Calculated properties

With rev-vdW-DF2, we obtain for orthorhombic TiWO5 (Pmc2_1) a formation energy from the elements of -2.49 eV/atom.
With DFT-PBE, we obtain for Cr3Si-type Nb3Sb (uniaxially strained by +0.8% along [001]) an atomic volume of 18.5 A^3/atom. In the lab, unstrained Nb3Sb (Pm-3n) shows a volume of 18.19 Å³/atom (diffraction).
Calculations on 2H-CuGaO2 (P6_3/mmc) with DFT-PBE yield a lowest q = 0 optical phonon frequency ν_opt (minus sign if imaginary) of 47.89 cm⁻¹.
With DFT-PBEsol, we obtain for tetragonal MoRu (P4/mmm) an elastic stiffness coefficient c13 of 244.2 GPa, an elastic stiffness coefficient c33 of 437.2 GPa, an elastic stiffness coefficient c44 of 162.6 GPa, a Poisson's ratio (Voigt–Reuss–Hill average) of 0.309, a longitudinal wave velocity of the polycrystalline aggregate of 6.518 km s⁻¹ and a polycrystalline transverse sound velocity of 3.426 km s⁻¹.
With DFT-r2SCAN, we obtain for BaWSb2 (I4/mmm) (on the lattice of BaCrSb2) (remark: doubtful) a D(E) averaged from about 0.2 eV below to about 0.2 eV above EF of 0.354 states/eV per atom.
With PBEsol0, we obtain for Bi2S3 (R-3m) (-1.5% biaxial strain in the (0001) plane) a calculated VBM–CBM gap of 1.98 eV. When unstrained Bi2S3 (orthorhombic, Pnma) is measured, the band gap is 1.3 eV.
Calculations on orthorhombic SnWO5 (Pmc2_1) with DFT-PBEsol (remark: doubtful) yield a hole effective mass mh* harmonically averaged over directions of 3.572 m₀.
Calculations on rock-salt ScS (Fm-3m) with DFT-PBEsol yield an atomic volume of 17.0 A^3/atom. As measured, it has a volume of 17.23 Å³/atom (diffraction).
With DFT-PBE, we obtain for tetragonal Pt2Si (I4/mmm) (remark: without LO-TO splitting) a maximum zone-center phonon frequency (no LO-TO splitting) of 319 cm⁻¹.
With DFT-r2SCAN, we obtain for trigonal Al2Cu (P-3m1) a lowest q = 0 optical phonon frequency ν_opt (minus sign if imaginary) of 163.8 cm⁻¹.
Calculations on wurtzite GaAs with GW (G0W0@LDA) yield a calculated VBM–CBM gap of 0.96 eV. When GaAs (sphalerite, F-43m) is measured, the band gap is 1.42 eV (298 K).
Calculations on monoclinic WTi3O8 (C2/m) with CHGNet 0.3.0 (machine-learned potential) (remark: without LO-TO splitting) yield a maximum zone-center phonon frequency (no LO-TO splitting) of 627 cm⁻¹.
Calculations on monoclinic In2GaAlS6 (Cm) ((010)-plane biaxial strain: +1%) with DFT-PBEsol yield a longest In–neighbour distance in the first coordination sphere of 2.964 angstrom and a lattice strain perpendicular to the (010) planes of -0.317 %.
Calculations on CdZn3Se2Te2 (Pm) with DFT (LDA) (remark: doubtful) yield a hole effective mass mh* harmonically averaged over directions of 0.444 m₀.
With DFT-PBEsol, we obtain for cubic CsPbCl3 (Pm-3m) ((111)-plane biaxial strain: -0.8%) an atomic volume of 35.2 A^3/atom. In experiments on unstrained CsPbCl3 (Pm-3m), the volume is 35.22 Å³/atom (diffraction).
With rev-vdW-DF2, we obtain for a 2D sheet of SnGeSe2 (+4.5% equibiaxial in-plane strain) a mean nearest-neighbour (NN) spacing of 2.631 angstrom, a thickness between the outermost atoms of 8.298 angstrom, a minimum distance from Sn to its nearest neighbors of 2.742 angstrom and a longest Sn–neighbour distance in the first coordination sphere of 2.837 angstrom.